Calculated properties

We ran rev-vdW-DF2 on titanium vanadium aluminum carbide (Ti$_3$VAl$_2$C$_2$) in P-3m1 and found that its mean density of states in a window of roughly ±0.4 eV centred on E$_F$ is 0.467 states/eV per atom.

When intermetallic Ru$_2$Ni$_2$Cu in I4/mmm is calculated with PBEsol, the calculated energy gap is 0.00 eV.

When intermetallic Hf$_2$Au$_2$In in P4$_2$/mnm is calculated with r2SCAN, the mean atomic volume is 19.9 Å³/atom.

We ran BLYP on vanadium at the Ag position in chalcopyrite AgAlSe$_2$ in I-42d (25% V) and found that its cell spin magnetic moment is 3.958 μB and its maximum spin magnetic moment on a single atom is 3.398 μB.

When SrV2O5 in P21/m is calculated with DD-r2SCANH (remark: doubtful), the calculated max. energy gap near E$_F$ is 3.042 eV.

We ran WC on an intermetallic Ir$_2$Ni(0 0 1) slab in I4/mmm (21.6 Å film) (remark: doubtful: it includes the strain energy of another functional's geometry) and found that its surface formation energy is 3.35 J/m2.

When Tl substituting for In in Rh3In in I4/mmm (1 in 8) is calculated with HISS, the mean density of states in a window of roughly ±0.4 eV centred on E$_F$ is 0.451 states/eV per atom.

When the (10-10) surface of lithium thallium titanium chloride (LiTl$_2$TiCl$_6$) in P-3m1 (11.9 Å film) is calculated with PET-OMat-S (machine-learned potential), the surface formation energy is 0.04 J/m2.

When KC2N5H4O6 in P1 is calculated with LDA (remark: doubtful: it includes the strain energy of another functional's geometry), the ΔE$_f$ is -0.79 eV per atom.

When the (110) surface of Ti2Mo2Ru in I4/mmm (8.7 Å film) is calculated with r2SCAN+D3(BJ)-ATM, the work function Φ is 4.48 eV.

When a neutral Fe antisite on the Co site (Fe$_\text{Co}$) in intermetallic Fe$_3$RhCo$_2$ in P4/mmm (24-atom cell, from the pure elements) is calculated with r2SCAN, the E$_f$ is 0.15 eV.

We ran r2SCAN+rVV10 on the (11-20) surface of rubidium cadmium iridium chloride (RbCdIrCl$_6$) in P312 (9.8 Å film) and found that its IP is 6.52 eV.

We ran PBEsol on a film, in (110) orientation, of lithium chloride (LiCl) (about 12 Å thick, with Na for the outermost Li) and found that its electron affinity is 1.90 eV.

We ran PBEsol on an intermetallic MnCo$_4$Ga$_5$(1 1 0) slab in P4/mmm (5.9 Å film) (remark: doubtful) and found that its spin polarization around the Fermi energy is -18.75 %.

When Ra2CaSeO6 in Fm-3m is calculated with PET-MAD-S 1.6 (machine-learned potential), the lowest zone-centre optic mode frequency (negative when imaginary) is 102.6 cm-1.

When a neutral Sn self-interstitial (Sn$_\text{i}$) in intermetallic Sr$_2$Pd$_3$InSn$_4$ in P-4m2 (30-atom cell) is calculated with r2SCAN+SOC, the mean density of states in a window of roughly ±0.4 eV centred on E$_F$ is 0.344 states/eV per atom.

We ran HSE06 on the (0 1 0) surface of tantalum selenide (Ta$_2$Se$_3$) in P2$_1$/m (6.7 Å film) and found that its calculated energy gap is 0.00 eV.

We ran r2SCAN on ZrTa2WC4 in I-4m2 and found that its a-axis lattice constant is 4.494 Å, its cell length c is 8.954 Å, its D$_{calc}$ is 12.58 g/cc, its mean nearest-neighbor separation is 2.222 Å and its minimum nearest-neighbour distance is 2.205 Å.

We ran r2SCAN on cubic SnTe and found that its calculated energy gap is 0.00 eV. As measured, it has a band gap of 0.3 eV (0 K).

When Ti at the Mn position (Ti$_\text{Mn}$) (next to 4 Mn and 4 Sn) in intermetallic Mn$_2$CoSn in F-43m (1 in 16) is calculated with PBEsol+DMFT, the largest screened d-shell local moment in the paramagnetic phase is 3.575 μB and the maximum instantaneous local moment of a d shell is 3.721 μB.

When 2H-BaNiO3 in P63/mmc is calculated with HISS+SOC, the mean atomic volume is 13.0 Å³/atom. Experiment gives BaNiO3 (P63/mmc) a volume of 13.20 Å³/atom (diffraction).

We ran PBEsol+D3 on K2AsOF5 in I4mm and found that its calculated energy gap is 3.66 eV.

We ran HSE06 on an ordered Mg$_{0.2}$Zn$_{0.8}$Rh(1 1 0) slab in P4/mmm (8.5 Å film) (remark: doubtful: it includes the strain energy of another functional's geometry) and found that its surface formation energy is 1.75 J/m2.

We ran PBEsol+DMFT on a neutral Te self-interstitial (Te$_\text{i}$) in tungsten molybdenum vanadium telluride (W$_2$MoVTe$_8$) in Imm2 (24-atom cell) and found that its largest screened d-shell local moment in the paramagnetic phase is 0.607 μB and its maximum instantaneous local moment of a d shell is 2.037 μB.